At the HSE06 (as a correction to r2SCAN forces) level, monoclinic ZrO2 (P21/c) shows an a-axis length of 5.124 Å, a unit-cell parameter b of 5.233 Å, a c of 5.260 Å and an interaxial angle β of 99.024 degrees. In experiments on it, a = 5.147, b = 5.205, c = 5.319 Å (powder XRD, on the paper's own axes). At the DFT-PBEsol level, zinc blende Ga0.75Sc0.25N with Y on 4.17% of the cation sites (stress-free, one quasi-random Ga34Sc12Y2N48 cell) (remark: not checked against measurements) shows an a-axis lattice parameter of 4.616 Å. At the DFT (LDA) level, perovskite SrTiO3 with 5 Sn for Ti in 8 formula units (one quasi-random cell, stress-free, space group P1, pseudocubic axes a ≤ b ≤ c) (remark: not checked against measurements) shows a cell length a of 3.939 Å, a unit cell parameter b of 3.949 Å, a c of 3.960 Å, a formula-unit volume of 61.59 Å3, an avg. ∠M–X–M (X = anion linking MX₆ octahedra) of 161.0 degrees and a max. cell-angle deviation from 90° of 0.2 degrees. At the r2SCAN+rVV10 level, rutile TiO<sub>2</sub> codoped with 1 Bi_Ti and 1 Ta_Ti per 8 f.u. (lowest-energy config. found, stress = 0, SG Cm, ideal rutile axes, a ≤ b) (remark: not checked against measurements) shows a cell length a of 4.726 Å, a unit cell parameter b of 4.726 Å, a c of 3.056 Å, a formula-unit volume of 34.10 Å3 and a max. cell-angle deviation from 90° of 2.8 degrees. According to DFT (LDA), Al<sub>0.75</sub>Sc<sub>0.25</sub>N, layered hexagonal, buckling suppressed by constraint, Hf dopant on 12.5% and compensating V<sub>cation</sub> on 4.17% of cation sites (cell and ions relaxed to zero stress, single Al<sub>28</sub>Sc<sub>12</sub>Hf<sub>6</sub>N<sub>48</sub> SQS cell) (remark: not checked against measurements) has an a-axis lattice parameter of 3.432 Å and a lattice parameter c of 4.290 Å. At the RPBE level, Pt<sub>5</sub>AgSi (P4/mmm) shows an a-axis length of 3.9879 Å and a c of 7.1805 Å. According to DFT-r2SCAN, w-Al<sub>0.67</sub>Sc<sub>0.33</sub>N:Y with Y at 16.7% of cation sites ((0001) epitaxial film, 0% biaxial strain, alloy modeled by one Al<sub>24</sub>Sc<sub>16</sub>Y<sub>8</sub>N<sub>48</sub> SQS) (remark: not checked against measurements) has an a-axis lattice parameter of 3.404 Å and a lattice parameter c of 5.036 Å. At the DFT (LDA) level, zinc-blende GaN co-doped with 8.33% Zn on the cation sublattice and 8.33% O on the anion sublattice (cell and ions relaxed to zero stress, single Ga<sub>44</sub>Zn<sub>4</sub>N<sub>44</sub>O<sub>4</sub> SQS cell) (remark: not checked against measurements) shows an a-axis lattice parameter of 4.462 Å. According to DFT-PBEsol, Mg-doped ZnO in the planar-constrained layered hexagonal phase (25% cation substitution, dopants sequentially filling neighboring (0001) planes) (fully relaxed Zn<sub>36</sub>Mg<sub>12</sub>O<sub>48</sub> supercell) (remark: not checked against measurements) has an a-axis lattice parameter of 3.442 Å and a lattice parameter c of 4.371 Å. According to RPBE, L10 PdCd has an a-axis length of 3.101 Å and a c of 3.761 Å. As measured, it has a = 3.032, c = 3.623 Å (296 K, powder XRD). According to DFT-HSE06, w-Al<sub>0.67</sub>Sc<sub>0.33</sub>N:(Zn,O) with Zn substituting 2.08% of cations and O substituting 2.08% of anions (cell and ions relaxed to zero stress, single Al<sub>31</sub>Sc<sub>16</sub>ZnN<sub>47</sub>O SQS cell) (remark: not checked against measurements) has an a-axis lattice parameter of 3.269 Å and a lattice parameter c of 4.979 Å. At the DFT (LDA) level, the 4-formula-unit SrTiO<sub>3</sub> perovskite supercell with 3 Ba substituted for Sr (lowest arrangement found, (001) film clamped to the lattice of SrRuO3, space group P4mm, pseudocubic axes a ≤ b) (remark: not checked against measurements; for one orientation of the dopants) shows a cell length a of 3.864 Å, a unit cell parameter b of 3.864 Å, a c of 3.999 Å, a formula-unit volume of 59.72 Å3 and an avg. ∠M–X–M (X = anion linking MX₆ octahedra) of 174.8 degrees. At the r2SCAN+rVV10 level, a (100) superlattice of rutile TiO2 and GeO2 (1 and 1 cation planes in turn, stress-free, space group Cmmm, the ideal rutile cell's axes) (remark: not checked against measurements) shows a cell length a of 4.517 Å, a unit cell parameter b of 4.517 Å, a c of 2.895 Å, a formula-unit volume of 29.53 Å3 and a max. cell-angle deviation from 90° of 0.3 degrees. According to DFT-PBEsol, HfO<sub>2</sub> (polar orthorhombic Pca2₁) doped with Mg on 3.12% of the cation sublattice and charge-balanced by vacancies on 1.56% of O sites ((111) epitaxial film, +3% biaxial strain, alloy modeled by one Hf<sub>31</sub>MgO<sub>63</sub> SQS) (remark: not checked against measurements) has an a-axis lattice parameter of 5.295 Å, a b-axis lattice parameter of 5.082 Å and a lattice parameter c of 5.094 Å. At the DFT-PBEsol level, HfO<sub>2</sub> (polar orthorhombic Pca2₁) doped with Al on 12.5% of the cation sublattice and charge-balanced by vacancies on 3.12% of O sites ((001) epitaxial film, 0% biaxial strain, alloy modeled by one Hf<sub>28</sub>Al<sub>4</sub>O<sub>62</sub> SQS) (remark: not checked against measurements; a more distorted form of the stress-free polar phase is lower) shows an a-axis lattice parameter of 5.243 Å, a b-axis lattice parameter of 4.976 Å and a lattice parameter c of 5.025 Å. At the DFT (LDA) level, cubic rocksalt (B1) AlN with 8.33% yttrium substitution on the cation sublattice (cell and ions relaxed to zero stress, single Al<sub>44</sub>Y<sub>4</sub>N<sub>48</sub> SQS cell) (remark: not checked against measurements) shows an a-axis lattice parameter of 4.105 Å. According to DFT (LDA), cubic rocksalt (B1) Al<sub>0.67</sub>Sc<sub>0.33</sub>N with 12.5% yttrium substitution on the cation sublattice (cell and ions relaxed to zero stress, single Al<sub>26</sub>Sc<sub>16</sub>Y<sub>6</sub>N<sub>48</sub> SQS cell) (remark: not checked against measurements) has an a-axis lattice parameter of 4.305 Å. At the DFT (LDA) level, layered hexagonal (held flat) GaN (clamped to the wurtzite phase's (0001) plane at -2% biaxial strain) (remark: not checked against measurements) shows an a-axis lattice parameter of 3.090 Å and a lattice parameter c of 5.232 Å. At the r2SCAN+rVV10 level, Ruddlesden-Popper Sr4Ti3O10 with 2 Al for Ti and 1 O vacancy in 2 formula units (lowest arrangement found, stress-free, space group Amm2, the ideal Ruddlesden-Popper cell's axes a ≤ b) (remark: not checked against measurements) shows a cell length a of 3.839 Å, a unit cell parameter b of 3.839 Å, a c of 28.105 Å, a formula-unit volume of 207.15 Å3 and an avg. ∠M–X–M (X = anion linking MX₆ octahedra) of 172.3 degrees. At the DFT (LDA) level, anatase TiO2 with 2 Pb for Ti and 2 O vacancies in 8 formula units (lowest arrangement found, stress-free, space group P-1, the ideal anatase cell's axes a ≤ b) (remark: not checked against measurements; the anatase cell is probably only metastable) shows a cell length a of 3.639 Å, a unit cell parameter b of 3.886 Å, a c of 10.794 Å, a formula-unit volume of 37.78 Å3 and a max. cell-angle deviation from 90° of 6.8 degrees. According to DFT (LDA), layered hexagonal phase of GaN containing magnesium at 25% and zirconium at 25% of the cation sites, constrained to stay flat (cell and ions relaxed to zero stress, single Ga<sub>24</sub>Mg<sub>12</sub>Zr<sub>12</sub>N<sub>48</sub> SQS cell) (remark: not checked against measurements) has an a-axis lattice parameter of 3.479 Å and a lattice parameter c of 4.504 Å. According to DFT-r2SCAN, LaZn<sub>2</sub>Al<sub>2</sub> (I4/mmm) has an a-axis length of 4.249 Å and a c of 10.946 Å. When it is measured, a = 4.292, c = 11.015 Å (diffraction). At the DFT (LDA) level, perovskite SrTiO3 with 1 Ba for Sr in 4 formula units ((001) film at -2% biaxial strain, space group Cmm2, pseudocubic axes a ≤ b) (remark: not checked against measurements; for one orientation of the dopants) shows a cell length a of 3.802 Å, a unit cell parameter b of 3.802 Å, a c of 3.962 Å, a formula-unit volume of 57.26 Å3 and an avg. ∠M–X–M (X = anion linking MX₆ octahedra) of 171.8 degrees. At the DFT-PBEsol level, rs-AlN doped with 18.8 cat.% Ca and compensated by V_N on 6.25% of the N sites (cell and ions relaxed to zero stress, single Al<sub>39</sub>Ca<sub>9</sub>N<sub>45</sub> SQS cell) (remark: not checked against measurements) shows an a-axis lattice parameter of 4.265 Å. According to DFT-r2SCAN, ZrBe<sub>5</sub> (P6/mmm) has an a-axis length of 4.564 Å and a c of 3.459 Å. In experiments on it, a = 4.564, c = 3.485 Å (CaCu5 type). According to DFT-PBEsol, planar layered-hexagonal ZnO, constrained flat (film constrained in plane to the (0001) net of the wurtzite phase, equibiaxial strain +1%) (remark: not checked against measurements) has an a-axis lattice parameter of 3.261 Å and a lattice parameter c of 4.808 Å. At the DFT-r2SCAN level, Pd<sub>3</sub>In (Pm-3m) shows an a-axis length of 3.999 Å. According to DFT (LDA), the polar Pca2₁ phase of ZrO<sub>2</sub> with 18.8 cat.% Sn (cell and ions relaxed to zero stress, single Zr<sub>26</sub>Sn<sub>6</sub>O<sub>64</sub> SQS cell) (remark: not checked against measurements) has an a-axis lattice parameter of 5.228 Å, a b-axis lattice parameter of 5.008 Å and a lattice parameter c of 5.038 Å. At the DFT-PBEsol level, r-TiO<sub>2</sub> (rutile phase) (commensurately strained (100) thin film on WO<sub>2</sub>, film space group C2, in the ideal rutile frame) (remark: not checked against measurements) shows a cell length a of 4.561 Å, a unit cell parameter b of 4.890 Å, a c of 2.769 Å, a formula-unit volume of 30.87 Å3 and a max. cell-angle deviation from 90° of 0.2 degrees. At the DFT-PBEsol level, Ruddlesden-Popper Sr<sub>4</sub>Ti<sub>3</sub>O<sub>10</sub> with Ti-site Hf substitution (x = 1/2 per formula unit) (stress-free C2/m crystal, undistorted RP cell directions, a no longer than b) (remark: not checked against measurements) shows a cell length a of 3.906 Å, a unit cell parameter b of 3.906 Å, a c of 28.304 Å, a formula-unit volume of 215.92 Å3 and an avg. ∠M–X–M (X = anion linking MX₆ octahedra) of 172.7 degrees. According to DFT-PBEsol, the polar Pca2₁ phase of ZrO<sub>2</sub> with 6.25 cat.% C (cell and ions relaxed to zero stress, single Zr<sub>30</sub>C<sub>2</sub>O<sub>64</sub> SQS cell) (remark: not checked against measurements) has an a-axis lattice parameter of 5.251 Å, a b-axis lattice parameter of 5.063 Å and a lattice parameter c of 5.071 Å. At the DFT-r2SCAN level, zinc blende Al0.75Sc0.25N with Ca on 18.8% of the cation sites and compensating vacancies on 6.25% of the N sites (stress-free, one quasi-random Al27Sc12Ca9N45 cell) (remark: not checked against measurements) shows an a-axis lattice parameter of 4.640 Å.